Computed values

We ran DFT (PBEsol) on Ta3Zr2NbSn2 (Pm) and found that its volume per atom is 19.2 Å^3/atom. We ran r2SCAN meta-GGA on A15 GaNb₃ (Pm3̄n, No. 223) and found that its volume per atom is 17.2 Å^3/atom. Measurements on it find a volume of 17.21 Å³/atom (diffraction). When GeI₂ (R3̄m, No. 166) is calculated with rev-vdW-DF2, the volume per atom is 35.9 Å^3/atom. Experiment gives GeI2 (P-6m2) a volume of 32.94 Å³/atom (diffraction). When GeTiO₄ (P321, No. 150) is calculated with PBEsol+U, the volume per atom is 19.5 Å^3/atom.